DFT results

When a two-dimensional (2D) nanosheet of ThOHCl (R-3m, No. 166) (2-layer) is calculated with rVV10, the orientationally averaged effective hole mass (harmonic average) is 3.250 m0.

We ran HSEsol+SOC on the Mg8Bi(1 0 1) surface (I4/mmm, No. 139) (12.1 Å thick layer) and found that its vacuum work function is 3.53 eV.

When the CuCo2As2O8(0 0 1) surface (P-1, No. 2) (6.2 Å thick layer) is calculated with r2SCAN+rVV10, the specific surface energy is 0.56 J m-2.

As measured, GaNbO4 (C2) has a volume of 12.59 Å³/atom (diffraction). When GaNbO4 (P2/c) is calculated with DFT (PBEsol), the average volume per atom is 10.6 A^3/atom.

We ran r2SCAN meta-GGA on Si2GeSn (Fmm2, No. 42) and found that its ΔH_f is 0.19 eV per atom.

When Ti3MoSi4 (Cmc21) is calculated with r2SCAN+SOC (remark: doubtful: it includes the strain energy of another functional's geometry), the ΔH_f is -0.66 eV per atom.

When TiNi3Al6 (Amm2, No. 38) is calculated with AM05, the electronic density of states near the Fermi level (within about 0.4 eV) is 0.504 states/eV per atom.

When Mg3Se2Te (Cc) is calculated with DFT-LDA, the average ε_∞ is 5.135 and the direction-averaged n(0) is 2.266.

When a (100) surface slab of BaRuZnP (~8 Å thick, indexed on the ordered crystal's axes, outermost Ru replaced by Fe) is calculated with DFT (PBEsol), the mean NN distance is 2.523 Å, the thickness excluding van der Waals radii is 6.320 Å and the minimum distance d_min from a substitution site to any atom in the rest of the slab is 2.203 Å.

When Cd3HgSeTe3 (Cm) is calculated with DFT (PBEsol), the ΔH_f is -0.34 eV per atom.

When a Va_Au[0] center in a sheet of AuCoF6 (cell size N_atoms = 32) is calculated with LDA+U, the net spin magnetization integrated over the cell is 13 Bohr magnetons and the highest spin magnetic moment among all atomic sites is 2.437 Bohr magnetons.

When La4RhIn (C2/c, No. 15) is calculated with r2SCAN meta-GGA, the a-axis length is 9.028 Å, the cell length b is 14.62 Å and the unit-cell parameter c is 6.260 Å.

When Nb8InHgAl2C4 (Imm2, No. 44) is calculated with PET-OMat-S (machine-learned potential), the ΔH_f is -0.46 eV per atom.

When the (100) surface of MgIrGe (P4/nmm) (10.2 Å film) is calculated with HSE06 hybrid DFT, the electronic density of states near the Fermi level (within about 0.2 eV) is 0.272 states/eV per atom.

When the InAl3As2Sb2(11-20) surface (P3m1, No. 156) (6.4 Å thick layer) is calculated with HSE06 hybrid DFT, the specific surface energy is 0.51 J m-2.

When NbNi2 (Fd-3m) is calculated with r2SCAN meta-GGA, the electronic density of states near the Fermi level (within about 0.4 eV) is 1.369 states/eV per atom.

We ran PBEsol+D3 on CuHg2InSe4 (Cm) (remark: doubtful: it includes the strain energy of another functional's geometry) and found that its ΔH_f is -0.26 eV per atom.

We ran r2SCAN meta-GGA on As substituting for Nb in Nb3Te (Pm-3n) (2.08% As) and found that its a-axis length is 5.276 Å, its average nearest-neighbor distance at the 14-coordinate dopant site is 3.143 Å and its atomic volume change ΔΩ/Ω_0 is 0.315 %.

We ran DFT (PBEsol) on a Va_Zr[0] center in Zr6NO (R-3, No. 148) (32 atoms per supercell, pure elements as reference) and found that its formation energy E_f is 3.48 eV.

When a Va_Ti[0] center in Mg2TiO4 (Pbam, No. 55) (28 atoms per supercell, pure elements as reference) is calculated with r2SCAN meta-GGA, the formation energy E_f is 15.79 eV.

We ran HSEsol on the La6PSb5(0 1 0) surface (C2/m, No. 12) (13.5 Å thick layer) and found that its calculated E_g is 0.00 eV.

When Mn6Cu5AuGa6 (P-62m, No. 189) (middle one of the dopant pairs) is calculated with HSEsol (remark: doubtful: it includes the strain energy of another functional's geometry), the pair interaction energy (negative = attractive) is 0.004 eV.

We ran HSE06+D3(BJ) on a Va_Te[0] center (site 4 of 4) in AuGaTe2 (P1, No. 1) (32 atoms per supercell, pure elements as reference) (remark: doubtful: it includes the strain energy of another functional's geometry) and found that its formation energy E_f is 1.91 eV.

We ran HSE06 hybrid DFT on Bi substituting for Ge (site 7 of 7) in SnSi6Ge7 (Cm) (1 in 21) (remark: doubtful) and found that its energy of substitution is 1.81 eV.

When Fe substituting for In in delafossite AgInO2 (R-3m) (14.3% Fe) is calculated with r2SCAN meta-GGA, the net spin magnetization integrated over the cell is 1.074 Bohr magnetons and the highest spin magnetic moment among all atomic sites is 1.053 Bohr magnetons.

We ran r2SCAN+SOC on the TaNbSn(1 0 0) surface (I4mm, No. 107) (8.8 Å thick layer) and found that its electronic density of states near the Fermi level (within about 0.2 eV) is 0.684 states/eV per atom.

When Hf3ZrNi4Ga2Sb2 (C2) is calculated with r2SCAN meta-GGA, the average volume per atom is 17.7 A^3/atom.

We ran HSE06 hybrid DFT on the SrMgSn(0 0 1) surface (Pnma, No. 62) (4.4 Å thick layer) (remark: doubtful: it includes the strain energy of another functional's geometry) and found that its specific surface energy is 0.61 J m-2.

We ran HSE06 hybrid DFT on the (100) surface of LaIr2GeSi (I4mm) (12.4 Å film) and found that its calculated E_g is 0.00 eV.

We ran HSE06 hybrid DFT on the (110) surface of RhPdNiAl (F-43m) (8.4 Å film) and found that its magnetic moment is 0.35 Bohr magnetons per atom.

When the HfNb4N5(1 0 0) surface (I4/m, No. 87) (3.5 Å thick layer) is calculated with HISS (remark: doubtful: it includes the strain energy of another functional's geometry), the specific surface energy is 1.77 J m-2.

We ran r2SCAN+D3(BJ) on a neutral Hf interstitial in HfZrS3Te (P2/m) (24-atom cell, from the pure elements) (remark: doubtful: it includes the strain energy of another functional's geometry) and found that its formation energy E_f is -1.30 eV.